Computed values

| Crystal | Symmetry | Method | V/N [Å^3/atom] | experiment |
|---|---|---|---|---|
| V2Ga5 | P4/mbm | r2SCAN+rVV10 | 15.3 | volume 15.47 Å³/atom (diffraction) |
| LuMg4Al3Cr4S16 | No. 10 | r²SCAN | 19.4 | - |
| Sr2LaTa3O11 | Imm2 | r²SCAN | 14.0 | Sr2LaTa3O11 (Immm): volume 13.71 Å³/atom (diffraction) |
| ThOs4B4 | No. 86 | r2SCAN+rVV10 | 12.7 | - |
| D019 ZrNi3 | No. 194 | PBEsol | 12.6 | volume 13.27 Å³/atom (diffraction) |
| Mg2IrSi | P63/mmc | r²SCAN | 16.6 | - |
| Li4Fe3Ti3Nb2O16 | No. 1 | r²SCAN | 10.6 | - |
| Laves phase Ti2Ni3Si | - | r²SCAN | 12.4 | - |
| CoAu2O5 | No. 5 | r²SCAN | 12.3 | - |
| Mn16SbO31 | No. 8 | r2SCAN+U | 9.9 | - |
| Ca2MgGe2 | No. 12 | r²SCAN | 24.0 | - |
| GaAlTeO6 | No. 102 | r2SCAN+rVV10 | 9.9 | - |
| Mg2Pt5Si3 | No. 36 | r2SCAN+rVV10 | 15.1 | - |
| keutschite (AgCu2AsS4) | - | HSE06 | 19.8 | - |
| Ba2Cd2(PO4)2(TeO3) | P21/c | r²SCAN | 15.8 | - |
| YHf3 | No. 221 | r²SCAN | 24.3 | - |